When Zn2Al (Cmmm) is calculated with HSE06 (remark: without LO-TO splitting), the highest phonon wavenumber at q = 0 (without LO–TO splitting) is 247 1/cm. We ran r2SCAN on KLi2SbS4 (I-42m) (+3% shear strain between [110] and [001]) (remark: without LO-TO splitting) and found that its highest phonon wavenumber at q = 0 (without LO–TO splitting) is 385 1/cm. When Cd₂Zn₂Se₃Te (Pm) is calculated with PBEsol (remark: without LO-TO splitting), the highest phonon wavenumber at q = 0 (without LO–TO splitting) is 209 1/cm. When Zr₂NbSb (Ama2) is calculated with SevenNet-0 (machine-learned potential) (remark: without LO-TO splitting), the highest phonon wavenumber at q = 0 (without LO–TO splitting) is 217 1/cm. When MgAg₄Sn (F4̄3m) is calculated with MACE-MPA-0 (machine-learned potential) (remark: without LO-TO splitting), the highest phonon wavenumber at q = 0 (without LO–TO splitting) is 216 1/cm. When InGa₂BN₄ (R3m) is calculated with r2SCAN (remark: without LO-TO splitting), the highest phonon wavenumber at q = 0 (without LO–TO splitting) is 1138 1/cm. We ran HSE06 on AuAg₄ (Immm) (remark: without LO-TO splitting) and found that its highest phonon wavenumber at q = 0 (without LO–TO splitting) is 146 1/cm. We ran CHGNet 0.3.0 (machine-learned potential) on Fe7Al2 (P-3m1) (at 6 GPa) (remark: without LO-TO splitting) and found that its highest phonon wavenumber at q = 0 (without LO–TO splitting) is 313 1/cm. When BiO₂ (C2/c) (-1.6% axial strain in the [100] direction) is calculated with PBEsol (remark: without LO-TO splitting), the highest phonon wavenumber at q = 0 (without LO–TO splitting) is 646 1/cm. We ran PBEsol on Hf₄TaNbC₆ (C2/m) (remark: without LO-TO splitting) and found that its highest phonon wavenumber at q = 0 (without LO–TO splitting) is 703 1/cm. When RuSn2 (I4/mcm) (+1% biaxial strain in the (110) plane) is calculated with PBEsol (remark: without LO-TO splitting), the highest phonon wavenumber at q = 0 (without LO–TO splitting) is 228 1/cm. When Hg5SSe4 (I-4m2) is calculated with PBEsol (remark: without LO-TO splitting), the highest phonon wavenumber at q = 0 (without LO–TO splitting) is 230 1/cm. When LiYTe2 (I41/amd) is calculated with HSE06 (remark: without LO-TO splitting), the highest phonon wavenumber at q = 0 (without LO–TO splitting) is 164 1/cm. When Hf₂NbV₅S₁₂ (P1) is calculated with PBEsol (remark: without LO-TO splitting), the highest phonon wavenumber at q = 0 (without LO–TO splitting) is 436 1/cm. We ran PET-MAD-S 1.6 (machine-learned potential) on Mg₃Zn₂Te₅ (I4̄m2) (at the lattice parameters of Cd₃Zn₂Te₅) (remark: without LO-TO splitting) and found that its highest phonon wavenumber at q = 0 (without LO–TO splitting) is 295 1/cm. When Rb₂SrPb₂Se₄ (C2/m) is calculated with PBEsol (remark: without LO-TO splitting), the highest phonon wavenumber at q = 0 (without LO–TO splitting) is 177 1/cm. When Ba₂LuPO₆ (Fm3̄m) is calculated with PBEsol (remark: without LO-TO splitting), the highest phonon wavenumber at q = 0 (without LO–TO splitting) is 751 1/cm. We ran PBEsol on FeRu3Ga12 (Amm2) (remark: without LO-TO splitting) and found that its highest phonon wavenumber at q = 0 (without LO–TO splitting) is 328 1/cm. When cubic InP (F4̄3m) (shear strain of +3.6% between the [001] and [110] directions) is calculated with r2SCAN (remark: without LO-TO splitting), the highest phonon wavenumber at q = 0 (without LO–TO splitting) is 299 1/cm. In the lab, unstrained InP (zinc blende (B3), F-43m) shows a highest zone-centre phonon of 306.9 cm⁻¹ (confocal micro-Raman). When LuBiO₂I₂ (P4mm) is calculated with rVV10 (remark: without LO-TO splitting), the highest phonon wavenumber at q = 0 (without LO–TO splitting) is 461 1/cm. We ran EAM (force field) on Mo₂Ni (I4/mcm) (remark: without LO-TO splitting) and found that its highest phonon wavenumber at q = 0 (without LO–TO splitting) is 342 1/cm. When CsCaP (P4/nmm) (at 8 GPa) is calculated with PBEsol (remark: without LO-TO splitting), the highest phonon wavenumber at q = 0 (without LO–TO splitting) is 314 1/cm. We ran PET-MAD-S 1.6+D3(BJ) (machine-learned potential) on CsSnAlF₆ (P1) (remark: without LO-TO splitting) and found that its highest phonon wavenumber at q = 0 (without LO–TO splitting) is 640 1/cm. When Ta₃Mo₂ (I4/mmm) is calculated with PBEsol (remark: without LO-TO splitting), the highest phonon wavenumber at q = 0 (without LO–TO splitting) is 233 1/cm. When ReMn₂Ga (Fm3̄m) is calculated with MACE-MPA-0 (machine-learned potential) (remark: without LO-TO splitting), the highest phonon wavenumber at q = 0 (without LO–TO splitting) is 240 1/cm. When InAl2PAs2 (P3m1) (+2% uniaxial strain along [0001]) is calculated with r2SCAN (remark: without LO-TO splitting), the highest phonon wavenumber at q = 0 (without LO–TO splitting) is 409 1/cm. We ran rVV10 on Sr₃Bi₂O₄Te₂ (R3̄m) (remark: without LO-TO splitting) and found that its highest phonon wavenumber at q = 0 (without LO–TO splitting) is 386 1/cm. When LuScTe₂BrCl (Pmm2) (biaxially strained by +1.5% in the (001) plane) is calculated with r2SCAN+D3(BJ) (remark: without LO-TO splitting), the highest phonon wavenumber at q = 0 (without LO–TO splitting) is 268 1/cm. We ran PBEsol on SrSn2Br5Cl (Cm) (remark: without LO-TO splitting) and found that its highest phonon wavenumber at q = 0 (without LO–TO splitting) is 173 1/cm. We ran LDA on ZrSe₅ (Cmcm) (remark: without LO-TO splitting) and found that its highest phonon wavenumber at q = 0 (without LO–TO splitting) is 307 1/cm. When GaCoF₆ (R3̄) is calculated with MACE-MPA-0 (machine-learned potential) (remark: without LO-TO splitting), the highest phonon wavenumber at q = 0 (without LO–TO splitting) is 574 1/cm. When LuAuF₆ (R3̄) (at the lattice parameters of YAuF₆) is calculated with SevenNet-l3i5 (machine-learned potential) (remark: doubtful: it relaxed to a cell whose proportions differ from the given one's by over 8%; without LO-TO splitting), the highest phonon wavenumber at q = 0 (without LO–TO splitting) is 495 1/cm.